Calculated properties

Ga1 Ni1 Pd1 Pt1 (space group Pmmm) by DFT-r2SCAN -> optical reflectivity at a wavelength of 589 nm 66.32 %, real part of the complex refractive index at 589 nm 3.181, extinction coefficient at 589 nm 4.506, extinction coefficient at 193 nm 1.796
ordered CeSeBr₀.₅Cl₀.₅ (space group P4̄m2) by OFR2 -> spin polarization ratio near the Fermi energy 99.75 %, largest on-site spin moment 0.935 Bohr magnetons
VCr2MgB4 (space group Pmmm) by DFT-r2SCAN -> volume per atom 9.3 Å³ per atom
Al1 Cr5 (space group C2/m) by PET-OMat-S (machine-learned potential) -> volume per atom 12.0 Å³ per atom
Ge1 Pd1 Ti1 (space group P6̄m2) by DFT-HSE06 -> DOS within ~0.2 eV of EF 0.251 states/eV per atom, average Fermi velocity 6.237 10⁵ m/s
Au3 Ge1 (space group I4/mcm), at 9 GPa by DFT-PBEsol -> volume per atom 16.4 Å³ per atom
C1 Ge2 Si2 (space group Imm2), -1.2% biaxial strain in the (100) plane by GFN1-xTB (tight binding) -> volume per atom 18.1 Å³ per atom
C₆H₆IN (space group P2₁/m) by r²SCAN+D4 (remark: doubtful: it includes the strain energy of another functional's geometry) -> ΔHf -0.06 eV atom⁻¹
LaSc3As4Se4 (space group Pm), +0.75% biaxial strain in the (010) plane by DFT-r2SCAN -> volume per atom 21.6 Å³ per atom
bismuth orthoniobate (space group C2/c) by DFT-HSE06 -> volume per atom 13.1 Å³ per atom [observed: BiNbO4 (P-1): volume = 13.55 Å³/atom (diffraction)]
Fe3 Sn2 (space group R3̄m) by DFT-r2SCAN -> net spin moment 1.38 μB/atom [observed: net moment = 1.18 μB/atom (roughly, at 5 K)]
C1 Ca2 O4 (space group Pnma) by DFT-PBEsol -> conduction-band effective mass 0.80 m_0
As6 La1 Y5 (space group C2/m), -2% biaxial strain in the (010) plane by DFT-r2SCAN -> lattice parameter along the a axis 7.070 Å, b lattice parameter 12.65 Å, unit-cell parameter c 7.071 Å, ρ 5.753 g/cm3, mean nearest-neighbor separation 2.876 Å, minimum first-shell distance around As 2.828 Å
CaIrO3-type magnesium metagermanate, +2% biaxial strain in the (100) plane by rigid-ion Morse (force field) -> volume per atom 9.7 Å³ per atom [observed: unstrained MgGeO3 (C2/c): volume = 10.88 Å³/atom (293 K, diffraction)]
C1 Ge6 Si3 (space group I4̄m2) by GFN1-xTB (tight binding) -> volume per atom 21.1 Å³ per atom
Ag3 Cs2 Fe1 O4 (space group Ibam) by PBE+U -> volume per atom 20.4 Å³ per atom
Na2AlH5 (space group P4/mmm), +3.6% biaxial strain in the (110) plane, other dimensions held by HSE06+BSE -> exciton binding energy (lowest direct state) 0.748 eV
Ag2 Pt6 Zn1 (space group Fmmm), +2.4% biaxial strain in the (001) plane by DFT-HSE06 -> theoretical band gap 0.00 eV
V5RhIn2 (space group P-4m2) by r²SCAN-L -> theoretical band gap 0.00 eV
Bi2 La2 S1 Sc4 (space group Cm) by r²SCAN+D3(BJ) -> volume per atom 26.6 Å³ per atom
Au1 Co7 (space group Fm3̄m), on the lattice of Co7Cu by BEEF-vdW -> K0 261 GPa
Fe2 Ir1 Zn1 (space group Cmmm), spins up-up-down by DFT (LDA) -> net spin moment 0.37 μB/atom
InGa3Al2As2Sb4 (space group P1), P1 order with 43% unlike pairs by DFT-r2SCAN -> ΔHf -0.30 eV atom⁻¹
YSn2 (space group I41/amd) by GAM (remark: doubtful: it relaxed to a cell whose proportions differ from the given one's by over 8%) -> DOS within ~0.2 eV of EF 0.740 states/eV per atom
Ge5 Si2 (space group R3m), at 6 GPa by TASK -> theoretical Eg (direct) 1.303 eV
Ba3SrGe2O8 (space group Amm2) by DFT-PBEsol -> hole effective mass (harmonic mean over directions) 1.726 m_0
TiV2C2 (space group Immm) by WC -> DOS within ~0.2 eV of EF 0.403 states/eV per atom
Ba2 La1 O6 Ta1 (space group R3̄), -0.5% biaxial strain in the (11-20) plane by DFT-HSE06 (remark: doubtful: the cells may differ in a second way, such as a distortion that only some of them made, so their differences needn't come from the stated change) -> minimum first-shell distance around Ba 2.694 Å, maximum first-shell bond length around barium 2.755 Å, strain component in the direction normal to (112̄0) 0.497 %
NbAu4 (space group I4/mmm) by DFT-PBEsol -> ΔHf -0.11 eV atom⁻¹
ordered Hf₂TiSi₀.₅Ge₁.₅ (space group Amm2), -2.4% uniaxial strain along [100] by DFT-HSE06 -> DOS within ~0.2 eV of EF 0.537 states/eV per atom, strain energy 6.278 meV per atom, uniaxial normal stress (compression negative) -4.811 GPa
SnZn4Se5 (space group I4/mmm), at 10 GPa by OFR2 -> DOS within ~0.2 eV of EF 0.193 states/eV per atom
MgHg2Zn2Se5 (space group R3m), on the lattice of CdHg2Zn2Se5 by PET-OMat-S (machine-learned potential) -> GH 17.66 GPa, Young's modulus (Voigt–Reuss–Hill average) 46.47 GPa, elastic stiffness constant C11 65.61 GPa, elastic stiffness constant C12 30.66 GPa, elastic stiffness constant C13 27.25 GPa, elastic stiffness constant C33 77.96 GPa